crystal & symmetry & system & method & remark & result & measured \\
\hline
MgLaPd2Ga & I-4m2, tetragonal & point defect Ge_Ga, 1 in 5 & PET-MAD-S 1.6 (machine-learned potential) & - & substitution energy 0.04 eV & - \\
LaRhNiGa2 & P4/nmm, tetragonal & - & GGA-PBEsol & - & elastic constant C33 169.1 GPa; elastic constant C44 37.59 GPa; Poisson's ratio (Hill average) 0.354; longitudinal speed of sound in a polycrystal 4.524 km/s; transverse speed of sound in a polycrystal 2.148 km/s; elastic Debye temperature 277.1 K & - \\
La4Co2PdAuC2 & I4/mmm, tetragonal & - & GGA-PBEsol & - & density of states within about 0.4 eV of the Fermi level 0.568 states/eV per atom; shear modulus (Hill average) 38.77 GPa; Young's modulus (Hill average) 103.5 GPa; highest zone-centre vibration of the computed cell 813.5 cm⁻¹; Poisson's ratio (Hill average) 0.335; longitudinal speed of sound in a polycrystal 4.331 km/s & - \\
CaMnRuGe2(100) surface & I-4m2, tetragonal & 8.0 Å film & HSE & doubtful: it includes the strain energy of another functional's geometry & surface energy 1.41 J/m2 & - \\
K2As3 & Fmmm & neutral K vacancy (10-fold site), 30-atom cell & r²SCAN & - & theoretical widest gap near the Fermi level 0.635 eV; theoretical gap between filled and empty levels 0.000 eV & - \\
NbIr3 & Pm-3m & Li substituting for Nb, 1 in 8 & r²SCAN & doubtful & substitution energy 2.33 eV & - \\
Ag2AuIn(11-20) surface & P3m1, trigonal & 4.5 Å film & WC & doubtful: it includes the strain energy of another functional's geometry & surface energy 1.04 J/m2 & - \\
magnesium orthosilicate & P-3m1, trigonal & point defect B_Si, 1 in 6 & r²SCAN & - & substitution energy 4.20 eV & - \\
V2MnBr6 & C2/m, monoclinic & - & rVV10 & not the ground state; doubtful & hole mass (harmonic mean over directions) 5.869 m_e & - \\
Ti4VGa5(110) surface & P4/mmm, tetragonal & 3.9 Å film & r²SCAN & - & work function 3.87 eV & - \\
CrB-type ZrAl & Cmcm, orthorhombic & point defect Hf_Zr, 1 in 12 & SG4 & - & density of states within about 0.4 eV of the Fermi level 0.793 states/eV per atom & - \\
ThPtIn(10-10) surface & P-62m, hexagonal & 19.5 Å film & GGA-PBEsol & - & density of states within about 0.2 eV of the Fermi level 0.624 states/eV per atom & - \\
ordered In0.6Al0.4N & R-3m, rhombohedral & neutral point defect In_Al, 70-atom cell, from the pure elements & GGA-PBEsol & - & defect formation energy 2.97 eV & - \\
barium manganese tungstate & I4/mmm, tetragonal & point defect Mo_W, 1 in 4 & r²SCAN & not the ground state; doubtful: it includes the strain energy of another functional's geometry & substitution energy 1.33 eV & - \\
Mg6La2Ge3 & - & thin film exposing the (10-10) face, about 7 Å thick (on the ordered crystal's own axes), with Si for the outermost Ge & v2-sregTM & - & theoretical band gap 0.00 eV & - \\
tantalum hemicarbide & P-31m, trigonal & - & LDA & doubtful: it includes the strain energy of another functional's geometry & energy of formation -0.63 eV/atom & Ta2C (P-3m1): formation enthalpy = -200 kJ/mol (give or take 0.033, derived from data at 1,740 to 1,900 K, at 298 K, from equilibrium pressures of CO) \\
Ga3Al3P5As & P2 & Ge substituting for Al (next to 1 As and 3 P), 1 in 6 & PET-OMAD-S+D3(BJ) (machine-learned potential) & - & substitution energy 0.98 eV & - \\
ceria (cerium dioxide) & Fm-3m, cubic & point defect W_Ce, 1 in 16 & AM05 & - & net spin moment of the cell 2 μB; largest spin moment on one atom 0.596 μB & - \\
Mg2Zn6S7Se & Pm, monoclinic & point defect As_S (site 1 of 7), 1 in 14 & PET-OMat-S (machine-learned potential) & - & substitution energy 2.33 eV & - \\
ZrTiFe2Ir2Al2 & P-4m2 & Pt substituting for Fe, 1 in 8 & r2SCAN+rVV10 & doubtful & net spin moment of the cell 0.185 μB; largest spin moment on one atom 1.591 μB & - \\
YScInN3 & Pmmn & - & SCAN+rVV10 & - & mean electron mass 0.42 m_e & - \\
SrAg2SiTe4 & I222 & In substituting for Si, 1 in 4 & HSE & doubtful: it includes the strain energy of another functional's geometry & substitution energy -0.34 eV & - \\
TiW2NbO8 & Pmm2, orthorhombic & point defect Pd_W (site 2 of 2), 1 in 4 & GGA-PBEsol & - & lattice constant a 3.925 Å; lattice constant b 6.385 Å; lattice constant c 8.752 Å; mean distance from the doped site to its 5 nearest neighbours 2.481 Å; change in volume per atom 5.461 % & - \\
Sr3In2P4 & Pnnm & (001) surface, 8.6 Å film & HSE & - & theoretical smallest direct gap 1.401 eV & - \\
LaCrP2O8 & P-3 & - & PBEsol+SOC & - & largest spin moment on one atom 2.770 μB; largest orbital moment on one atom, in size 0.034 μB & - \\
La6PtSe3S2 & P-1, triclinic & neutral point defect Pt_La (next to 2 Pt, 1 S and 3 Se), 36-atom cell & GGA-PBEsol & - & density of states within about 0.4 eV of the Fermi level 0.542 states/eV per atom & - \\
Ta4CN3 & P-6m2, hexagonal & point defect O_N (site 1 of 2), 1 in 12 & HSE & doubtful: it includes the strain energy of another functional's geometry & substitution energy -1.56 eV & - \\
RhPtPd4(001) surface & C2/m, monoclinic & 12.6 Å film & GGA-PBEsol & - & work function 5.01 eV & - \\
Ir2Rh9Co & P4/mmm, tetragonal & neutral point defect B_i, 48-atom cell, from the pure elements & r²SCAN & not the ground state & defect formation energy -0.03 eV & - \\
Pb4SnTe5 & Immm, orthorhombic & - & r²SCAN & - & lattice constant a 4.598 Å; lattice constant b 6.502 Å; lattice constant c 23.00 Å & - \\
Ru3Co2Cu & Amm2, orthorhombic & - & PET-OMat-S (machine-learned potential) & - & shear modulus (Hill average) 98.79 GPa; Young's modulus (Hill average) 254.0 GPa; Poisson's ratio (Hill average) 0.286; longitudinal speed of sound in a polycrystal 5.552 km/s; transverse speed of sound in a polycrystal 3.042 km/s; elastic Debye temperature 434.4 K & - \\
YFeF6 & Fm-3m & (001) surface, 8.2 Å film & HISS & - & theoretical band gap 6.13 eV & - \\